Computed values

1. trigonal Zn$_2$Hg$_2$SeTe$_3$ (#156), -2.4% biaxial strain parallel to (10$\bar{1}$0): HISS computed lowest direct bandgap 0.641 eV, E$_{strain}$ 10.16 meV/atom, direction-averaged in-plane stress σ$_{ip}$ (positive for tension) -2.248 GPa
2. monoclinic ZnSeF (#5), +2.4% biaxial strain in (001), no Poisson relaxation: HLE17 computed lowest direct bandgap 2.402 eV
3. CaMgGe (P4/nmm): optPBE-vdW (remark: doubtful: the gap is so narrow that the bands may be crossed or inverted) computed lowest direct bandgap 0.196 eV
4. orthorhombic AgGaSSe (#24): evGW0@PBEsol computed lowest direct bandgap 1.631 eV [measured: AgGaSSe (alloy, I-42d): band gap 2.33 eV (nanostructure, UV-vis absorption edge extrapolation)]
5. trigonal CsLiNiF$_6$ (#149), fixed CsLiPdF$_6$ cell: PBEsol computed lowest direct bandgap 1.739 eV
6. monoclinic BaHBrCl (#6), pressure: 4 GPa: HISS+SOC computed lowest direct bandgap 6.909 eV
7. tetragonal Rb$_5$NaSOTe (#99): GW (G0W0@HSE06) computed lowest direct bandgap 2.615 eV
8. monoclinic InTaSe$_4$ (#13), under uniaxial strain of -1% in the [100] direction: HISS+SOC (remark: doubtful) computed lowest direct bandgap 0.624 eV